At the DFT-r2SCAN level, AgAuNb₂Sc₂ in #1 (ordered, space group P1) shows a D(E) averaged from about 0.4 eV below to about 0.4 eV above EF of 0.700 states/eV per atom.
At the DFT-PBEsol level, PbCdS2 in P3m1 shows an a of 4.153 angstrom, a c of 7.747 angstrom, a density ρ of 5.506 g/cm³ and an average nearest-neighbor distance of 2.588 angstrom.
At the r²SCAN+rVV10 level, Co₄HfSi₄Zr in #123 (+1.2% [110] uniaxial strain) shows a D(E) averaged from about 0.2 eV below to about 0.2 eV above EF of 0.475 states/eV per atom.
According to LDA+SOC, GaIn₆Sb in #187 has a D(E) averaged from about 0.2 eV below to about 0.2 eV above EF of 0.542 states/eV per atom.
At the DFT-r2SCAN level, Cd₃Hg₃S₅Se in #156 (-2% equibiaxial strain in (0001)) shows a V/N of 26 Å³/atom.
According to PET-MAD-S 1.6 (machine-learned potential), MgZn in P-6m2 (+1.5% biaxial strain in the (0001) plane, other dimensions held) has an E(ε) − E(0) of 2.820 meV/atom and an average of the two in-plane principal stresses (tension taken as positive) of 1.622 GPa.
At the DFT-r2SCAN level, C₃GePb₄ in #115 (at 2 GPa) shows a volumetric change of -2.612 %.
At the DFT-PBEsol level, Bi₂SbTe₃ in #164 (-0.8% equibiaxial strain in (0001)) shows a calculated energy gap of 0.0 eV.
At the DFT-PBE level, SnSi6C7 in I-4m2 (-1% biaxial strain in the (001) plane) shows an out-of-plane strain normal to (001) of 0.692 %.
At the DFT-PBEsol level, ordered Sn₀.₂₅Si₀.₇₅O₂ in #71 (-1% equibiaxial strain in (001)) shows an orientationally averaged effective hole mass (harmonic average) of 1.377 mₑ.
According to DFT-PBE, AsLiO₄Zn in #82 has an average electron effective mass of 0.47 mₑ.
According to GW (G0W0 from PBE), tantalum pentoxide in #65 (+2% equibiaxial strain in (100)) has a calculated direct band gap of 3.850 eV. Experimentally, unstrained Ta2O5 (Amm2) has a band gap of 4.0 eV (powder, diffuse reflectance).
According to Stillinger-Weber (force field), Zn7S2Se5 in R3m has a V/N of 22 Å³/atom.
According to DFT-PBE, scandium(III) selenide in #62 (+1% equibiaxial strain in (100)) (remark: doubtful: the gap is so narrow that the bands may be inverted) has an orientationally averaged effective hole mass (harmonic average) of 0.526 mₑ.
At the DFT-PBEsol level, NaYBi6 in P4/mmm (-2% biaxial strain in the (001) plane) shows an out-of-plane strain normal to (001) of 2.726 %.
According to rev-vdW-DF2, ordered InSe₀.₅S₀.₅ in #187 has an a of 3.972 angstrom, a c of 16.62 angstrom, a density ρ of 4.981 g/cm³ and an average nearest-neighbor distance of 2.606 angstrom.
According to DFT-PBE, BiGePd₆ in #166 ((0001) biaxial strain, ε∥ = +3%, ε⊥ = 0) has a D(E) averaged from about 0.2 eV below to about 0.2 eV above EF of 0.613 states/eV per atom, an E(ε) − E(0) of 24.01 meV/atom and an average of the two in-plane principal stresses (tension taken as positive) of 7.297 GPa.
At the DFT-PBEsol level, HfMoN₂ in #187 (remark: without LO-TO splitting) shows a highest phonon wavenumber at q = 0 (without LO–TO splitting) of 608 cm⁻¹.
At the DFT-r2SCAN level, an atomically thin sheet of IPZn₂ (remark: doubtful) shows a conduction band minimum below the vacuum level of 2.4 eV.
At the DFT-PBE level, Al5InWO12 in P1 (+0.5% biaxial strain in the (001) plane) shows a calculated energy gap of 2.9 eV.
At the DFT-r2SCAN level, Al₆Co₂RhRu₃ in #65 shows a V/N of 13 Å³/atom.
At the DFT (LDA) level, CdMgSSe in #156 (remark: doubtful: it includes the strain energy of another functional's geometry) shows a ΔEf of -0.9 eV per atom.
According to DFT-PBE, Ru4GeSi3 in R3 has a lowest q = 0 optical phonon frequency ν_opt (minus sign if imaginary) of 144.9 cm⁻¹.
According to PET-OMat-S (machine-learned potential), Ni₃RuSi₄ in #6 (remark: without LO-TO splitting) has a highest phonon wavenumber at q = 0 (without LO–TO splitting) of 443 cm⁻¹.